Calculated properties

zinc-blende aluminium phosphide, +2.4% [110] uniaxial strain by PET-OMat-S+D3(BJ) (machine-learned potential) -> volume per atom 20.5 Å³/atom
CuGaBr4 (copper gallium bromide) (space group #12) by DFT (LDA) -> volume per atom 23.5 Å³/atom
zinc-blende ZnS, -2% [111] uniaxial strain by PW91 -> volume per atom 20.3 Å³/atom; vs experiment: unstrained ZnS (F-43m): volume = 20.51 Å³/atom (diffraction)
Hf2C (hafnium carbide) (space group #166) by DFT-PBEsol -> volume per atom 15.9 Å³/atom
SiGe3 (space group Cmcm) by DFT-PBE -> volume per atom 23.0 Å³/atom
HfWO4 (hafnium tungsten oxide) (space group #14), +1% [010] uniaxial strain by DFT (LDA) -> volume per atom 11.6 Å³/atom
GeSi2Sn (space group #115) by DFT-PBEsol -> volume per atom 24.0 Å³/atom
intermetallic Fe6CoPd (space group #38) by MACE-MPA-0 (machine-learned potential) -> volume per atom 12.4 Å³/atom
SnHfSi2O8 (space group C2) by DFT-PBE -> volume per atom 20.8 Å³/atom
zinc-blende indium(III) arsenide, +1.5% [111] uniaxial strain by DFT-PBEsol -> volume per atom 28.5 Å³/atom; vs experiment: unstrained InAs (F-43m): volume = 27.79 Å³/atom (diffraction)
iodine(III) fluoride (IF3) (space group #36) by DFT (LDA) (remark: doubtful) -> volume per atom 15.6 Å³/atom
Ge5Sn (space group I-4m2), +0.75% uniaxial strain along [001] by CHGNet 0.3.0 (machine-learned potential) (remark: doubtful: it relaxed to a cell whose proportions differ from the given one's by over 8%) -> volume per atom 25.9 Å³/atom
As2In7P5 (space group #160) by PET-OMAD-S (machine-learned potential) -> volume per atom 26.2 Å³/atom
RbOs2O6 (rubidium osmium oxide) (space group #227), under biaxial strain of -2.25% in the (001) plane by DFT-PBEsol -> volume per atom 14.1 Å³/atom; vs experiment: unstrained RbOs2O6 (Fd-3m): volume = 14.34 Å³/atom (2 K, diffraction)
HfRuTi2O8 (hafnium ruthenium titanium oxide) (space group #12) by DFT-PBEsol -> volume per atom 10.9 Å³/atom
InGaAlN3 (indium gallium aluminum nitride) (space group #156), under biaxial strain of +0.75% in the (0001) plane by DFT-PBE -> volume per atom 13.0 Å³/atom
TiCoNi2Al4 (space group Pm) by PET-OMat-S (machine-learned potential) -> volume per atom 14.2 Å³/atom
fluorite-type mercury(II) fluoride by DFT-PBEsol -> volume per atom 14.2 Å³/atom; vs experiment: volume = 14.17 Å³/atom (diffraction)
Al2BN3 (space group #156) by DFT-PBEsol -> volume per atom 9.0 Å³/atom
HfTiO4 (space group I-4m2), +3% uniaxial strain along [001] by DFT-PBEsol -> volume per atom 12.7 Å³/atom
Au2Ag (space group P63/mmc) by PBE+D4 -> volume per atom 17.4 Å³/atom
tin(II) sulfide (SnS) (space group #44), under biaxial strain of +2.4% in the (010) plane by optB88-vdW (remark: doubtful) -> volume per atom 26.9 Å³/atom; vs experiment: unstrained SnS (Pnma): volume = 24.19 Å³/atom (diffraction)
intermetallic NiCu2Al (space group #166), +1.5% [0001] uniaxial strain by DFT-PBEsol -> volume per atom 12.0 Å³/atom
intermetallic CoPd (space group #166), under 6 GPa by SevenNet-0 (machine-learned potential) -> volume per atom 13.0 Å³/atom